compound  symmetry  system  measured  theory  remark  result
D03 Cu<sub>3</sub>Al  -  -  -  r2SCAN  -  density of states within about 0.2 eV of the Fermi level 0.257 states/eV per atom; mean Fermi velocity 12.21 10⁵ m/s
HfO2  P42/nmc  +3% uniaxial strain along [100], other dimensions held  unstrained HfO2 (monoclinic, P21/c): highest zone-centre phonon = 774 cm⁻¹ (highest Raman-active mode, Raman spectroscopy)  PET-OMAD-S (machine-learned potential)  without LO-TO splitting  highest zone-center phonon 629 cm-1
CuPt-ordered GaAlAs2  R3m  -  -  r2SCAN  -  longitudinal speed of sound in a polycrystal 5.497 km/s; transverse speed of sound in a polycrystal 3.199 km/s; elastic Debye temperature 372.5 K
cubic AgCuNiSn  #216  biaxially strained by +1% in the (001) plane  -  PW91  -  volume 16 Å³/atom
3C-SiC  F-43m  -  volume = 10.35 Å³/atom (diffraction)  PBE+D3(BJ)  -  volume 10 Å³/atom
orthorhombic Ti<sub>3</sub>MoN<sub>4</sub>  #65  -  -  PBEsol  -  lowest optical phonon at the zone centre (negative if imaginary) -94.37 cm⁻¹
hexagonal ScTaCO  #187  -  -  MACE-MPA-0 (machine-learned potential)  without LO-TO splitting  highest zone-center phonon 611 cm-1
Mg2Pb  Fm-3m  -3% uniaxial strain along [001]  unstrained Mg2Pb (Fm-3m): volume = 26.38 Å³/atom (293 K, diffraction)  PET-OMat-S (machine-learned potential)  -  volume 27 Å³/atom
Zn6B2C3O3  Pmm2  -  -  LDA  -  formation energy -0.1 eV/atom
trigonal Al<sub>4</sub>B<sub>4</sub>Sb<sub>5</sub>As<sub>3</sub>  #156  -  -  MACE-MPA-0 (machine-learned potential)  without LO-TO splitting  highest zone-center phonon 500 cm-1
cubic AgCuCoSn  #216  -  -  PBEsol  -  magnetic moment 0.2 μB/atom
tetragonal Tm<sub>4</sub>CrSi  #124  -  -  PBE  -  formation energy -0.1 eV/atom
Ba2HfZrO6  Fm-3m  -  -  SevenNet-0 (machine-learned potential)  without LO-TO splitting  highest zone-center phonon 782 cm-1
NbZrO4  P-4m2  -  -  MACE-MPA-0 (machine-learned potential)  -  lowest optical phonon at the zone centre (negative if imaginary) 39.56 cm⁻¹
orthorhombic AgCuAl  #44  6 GPa  -  PBEsol  -  density of states within about 0.2 eV of the Fermi level 0.217 states/eV per atom; mean Fermi velocity 11.08 10⁵ m/s
tetragonal Sn<sub>2</sub>CGe  #115  -  -  PBE  -  density 5.916 g/cm³; mean distance to the nearest neighbour 2.385 Å; lattice constant a 3.963 Å; lattice constant c 5.756 Å; mean distance from the Sn site to its 2 nearest neighbours 2.313 Å
Sr2Fe2OS2F2  I4/mmm  -  ordered moment = 3.3 μB (for Fe, give or take 0.1, taking the structure to be a non-collinear two-k one, at 12 to 20 K, by neutron diffraction, on a powder)  rSCAN  -  density of states within about 0.2 eV of the Fermi level 0.241 states/eV per atom; spin polarisation near the Fermi level -83.21 %; largest spin moment on one atom 3.513 μB
trigonal In<sub>4</sub>N<sub>3</sub>P  #156  -  -  PET-OMat-S (machine-learned potential)  -  volume 18 Å³/atom
gray As  #166  +2.4% [1-100] uniaxial strain  unstrained As (A7, R-3m): highest zone-centre phonon = 257 cm⁻¹ (A1g mode, approximate, Raman spectroscopy)  SevenNet-l3i5+D3(BJ) (machine-learned potential)  without LO-TO splitting  highest zone-center phonon 229 cm-1
Cu2CdPbO4  P4mm  -  -  r2SCAN+rVV10  doubtful: it includes the strain energy of another functional's geometry  formation energy -0.8 eV/atom
monoclinic W<sub>2</sub>Mo<sub>2</sub>S<sub>7</sub>Se  #6  -  -  LDA  doubtful: it includes the strain energy of another functional's geometry  formation energy -1.0 eV/atom
rhombohedral Ni<sub>4</sub>AgCuSn<sub>2</sub>  #160  -  -  PET-OMat-S (machine-learned potential)  -  elastic constant C11 201.8 GPa; elastic constant C12 118.6 GPa; elastic constant C13 96.58 GPa; elastic constant C33 203.6 GPa; elastic constant C44 13.37 GPa
rhombohedral AsI<sub>3</sub>  #148  -0.8% [1-100] uniaxial strain  unstrained AsI3 (R-3): volume = 40.19 Å³/atom (diffraction)  rev-vdW-DF2  -  volume 37 Å³/atom
rhombohedral ScInGa<sub>2</sub>O<sub>6</sub>  #146  -  -  GW (G0W0@PBE)  -  theoretical smallest direct gap 4.061 eV
trigonal HfTiTaN<sub>3</sub>  #156  -  -  LDA  -  density of states within about 0.2 eV of the Fermi level 0.367 states/eV per atom
monoclinic ZrSi<sub>5</sub>Ge<sub>6</sub>  #8  -  -  HSE06  -  theoretical smallest direct gap 0.599 eV
Ba2TiSnO6  P4/mmm  -1% biaxial strain in the (001) plane  -  rigid-ion Morse (force field)  -  volume 13 Å³/atom
In4PAs3  R3m  +4.5% biaxial strain in the (0001) plane, other dimensions held  -  PBE+D3(BJ)  -  energy relative to the unstrained cell 43.35 meV/atom; mean in-plane stress, positive in tension 4.856 GPa
tetragonal As<sub>2</sub>S<sub>2</sub>Te  #109  -  -  LDA  doubtful: it relaxed to a cell whose proportions differ from the given one's by over 8%  hole mass (harmonic mean over directions) 0.442 m_e
stannite-type CuZn<sub>2</sub>InSe<sub>4</sub>  -  1.5 GPa  -  HSE06  -  theoretical band gap 1.4 eV
monoclinic TiHf<sub>2</sub>NbO<sub>8</sub>  #3  -  -  MACE-MPA-0 (machine-learned potential)  without LO-TO splitting  highest zone-center phonon 645 cm-1
tetragonal Nb<sub>2</sub>O<sub>5</sub>  #139  -  Nb2O5 (phase not stated): density = 4.548 g/cm³ (293 K)  PBE  -  lattice constant a 5.253 Å; lattice constant c 9.620 Å; density 3.326 g/cm³; mean distance to the nearest neighbour 1.911 Å; shortest distance from Nb to another atom 1.889 Å